Calculated properties

AgInLiPd in F-43m, cubic, (110) face, film 6.8 angstroms in thickness | PBEsol | DOS within ~0.2 eV of EF: 0.540 states/eV per atom
2H-cadmium iodide, sheet, number of layers: 4 | HSEsol | IP: 7.0 eV
Ga3GeInO8 in P1, triclinic, neutral oxygen vacancy defect (VO) (site 2 of 8), 26-atom supercell, referenced to the pure elements | LDA | ΔEf: 4.7 eV
AgNi, (110) film, approx. thickness 8 Å, Cu instead of the outermost Ag | PBEsol | DOS within ~0.2 eV of EF: 1.475 states/eV per atom | electron spin polarization in an energy window around EF: -72.28 % | largest local magnetic moment (spin contribution): 0.443 Bohr magnetons
Mo3Se6Te2W, sheet | HSE06@PBE | calculated electronic band gap: 1.7 eV
CdPbSSe in R3m, rhombohedral, (11-20) face, film 8.1 angstroms in thickness | r2SCAN | calculated lowest direct bandgap: 2.151 eV
orthorhombic Cu2GeSe3 in Imm2 | PET-OMAD-S (machine-learned potential) | enthalpy of formation: -0.2 eV/atom [expt.: formation enthalpy = -173.9 kJ/mol, or -0.3004 eV/atom (298 K, EMF)]
ordered Hg0.5Zn0.5S in R3m, rhombohedral, (11-20) face, film 5.9 angstroms in thickness | AM05 | surface energy γ: 0.4 J m⁻²
RuCo2NiSi8 in Cm | PBE | DOS within ~0.4 eV of EF: 0.375 states/eV per atom
SnGeO4 in P21/c, (010) surface, 9.3 Å film | SCAN (remark: doubtful: it includes the strain energy of another functional's geometry) | surface energy γ: 1.4 J m⁻²
YAlO3 (yttrium orthoaluminate) in R-3c, rhombohedral, (11-20) face, film 10.6 angstroms in thickness | r2SCAN | mean nearest-neighbour distance: 1.932 Å | film thickness measured between the outermost atomic centers: 9.780 Å | minimum distance between any two atoms: 1.810 Å
Ag (silver), (0001) film, approx. thickness 7 Å, Cu instead of the outermost Ag | PBEsol+D3(BJ) (remark: doubtful) | E_vac − EF: 4.7 eV
BiSbSeTe2, antimony-site tin (SnSb) in a sheet, 1 out of 4 | BLYP+D3 (remark: doubtful) | total magnetization of the cell: 0.295 Bohr magnetons | largest local magnetic moment (spin contribution): 0.048 Bohr magnetons
ScP (scandium phosphide) in P63/mmc, hexagonal, (11-20) face, film 5.5 angstroms in thickness | PBEsol | surface energy γ: 1.7 J m⁻²
HfO2 (hafnium oxide) in Pbca, orthorhombic, (001) face, film 5.0 angstroms in thickness | PBEsol | mean nearest-neighbour distance: 2.004 Å | film thickness measured between the outermost atomic centers: 4.207 Å | minimum distance between any two atoms: 1.945 Å
Cd3S2Se in P3m1, trigonal | PBEsol | length of lattice vector a: 4.182 Å | c: 20.52 Å
delafossite copper gallium oxide in R-3m, rhombohedral, (11-20) face, film 4.5 angstroms in thickness | r2SCAN | conduction band minimum below the vacuum level: 3.9 eV
P4Si3 in I-43d, cubic, neutral silicon vacancy defect (VSi), 28 atoms/cell | PBEsol (remark: doubtful: the average over energy may be far from the value at the Fermi level itself, and can even change the other way) | DOS within ~0.4 eV of EF: 0.308 states/eV per atom
Pb2ZrTiO6 (PZT 50/50) in P4mm, tetragonal, oxygen-site fluorine (FO) (next to 1 Zr), 1 out of 24 | r²SCAN0 (remark: doubtful) | calculated max. energy gap near EF: 2.474 eV | total magnetization of the cell: 1 Bohr magnetons | largest local magnetic moment (spin contribution): 0.572 Bohr magnetons
TaS2 (tantalum disulfide) in R-3m, rhombohedral, sheet, number of layers: 5 | r²SCAN+rVV10 | E_vac − EF: 5.2 eV [expt.: TaS2 (P63/mmc): work function = 5.6 eV]
PtAl2 (platinum dialuminide) in I4/mcm, tetragonal, (100) face, film 15.2 angstroms in thickness | PBEsol | E_vac − EF: 4.2 eV
O6PbS2Sr in Pm, monoclinic | LAK | me*: 1.11 m_0
Mo3SeTe7W in P3m1, trigonal, molybdenum-site bismuth (BiMo) (site 3 of 3), dopant: Bi, 16.7% | rVV10 | length of lattice vector a: 3.598 Å | c: 28.72 Å | average nearest-neighbor distance at the 6-coordinate dopant site: 3.166 Å | change in cell volume per atom: 3.683 %
CuGa2InO4 in P-6m2, hexagonal, neutral indium-on-copper antisite (InCu), 32 atoms/cell | PBEsol | calculated highest occupied to lowest unoccupied eigenvalue gap: 0.000 eV